Computed values

compound, space group, functional, orientation-averaged shear modulus G [GPa], orientation-averaged Young's modulus [GPa], isotropic Poisson's ratio, elastic constant C11 [GPa], elastic constant C12 [GPa], elastic constant C13 [GPa], measured
Ta, Im-3m, B3LYP, 67.5, 182, 0.348, 274, 162, 162, "shear modulus 69.2 GPa (bcc), Young's modulus 190 GPa (wire, 0.08 mm diameter), Poisson's ratio 0.35 (annealed), C11 266 GPa (single crystal, 298 K, ultrasonic pulse superposition), C12 160.98 GPa (bcc, single crystal, 298 K, adiabatic)"
filled skutterudite LaP12Ru4, -, revTPSS, 103, 257, 0.253, 308, 105, 105, -
eta-carbide-type Ni2OTi4, -, vdW-DF-cx, 69.9, 186, 0.331, 276, 138, 138, "Ni2OTi4 (phase not stated): Young's modulus 261.9 GPa (reaction phase in brazed joint, nanoindentation)"
AlTi4N3, P63/mmc, BLYP, 136, 327, 0.200, 371, 92.3, 93.6, "shear modulus 127 GPa (polycrystal, under 1 vol% TiN), Young's modulus 310 GPa (polycrystal, 295 K, ultrasonic pulse-echo), Poisson's ratio 0.22"
rocksalt BrLi, -, SCAN, 20.0, 48.9, 0.221, 52.3, 17.7, 17.7, "shear modulus 14.7 GPa (rock salt, 300 K, Hill average of single-crystal elastic constants, ultrasonic pulse), Young's modulus 37.67 GPa (NaCl structure, polycrystal, 298 K, Voigt-Reuss-Hill average of single-crystal constants, from single-crystal elastic constants), Poisson's ratio 0.259 (rock salt, 300 K, Hill average of single-crystal elastic constants, ultrasonic pulse), C11 39.4 GPa (single crystal, 298 K), C12 18.8 GPa (rock salt, single crystal)"
orthorhombic BeN2Si, #33, BLYP, 176, 414, 0.174, 482, 105, 66.7, -
skutterudite As3Co, #204, DFT-HSE06, 101, 239, 0.182, 278, 48.6, 48.6, -
Rb2CuCl4, Cmce, r²SCAN0, 9.09, 23.5, 0.293, 43.8, 11.8, 11.8, -
NaOsO3, Pnma, revPBE+D3, 92.5, 232, 0.251, 276, 67.3, 140, -
AlB2-type B2Ta, -, r²SCAN0, 228, 558, 0.223, 676, 138, 222, "shear modulus 228 GPa (powder), Young's modulus 551 GPa"
eulytite-type Bi4Ge3O12, -, vdW-DF3-opt2, 43.0, 103, 0.201, 120, 26.8, 26.8, "C11 115.8 GPa (single crystal, 298 K), C12 27 GPa (single crystal, 298 K)"
phenakite (Be2O4Si), -, DFT-PBE, 96.0, 244, 0.268, 307, 128, 84.2, "shear modulus 98.9 GPa (phenacite, single crystal, 298 K, isotropic average), C11 341.9 GPa (phenacite, single crystal, 298 K), C12 148 GPa, C13 136 GPa (phenacite, single crystal, 298 K)"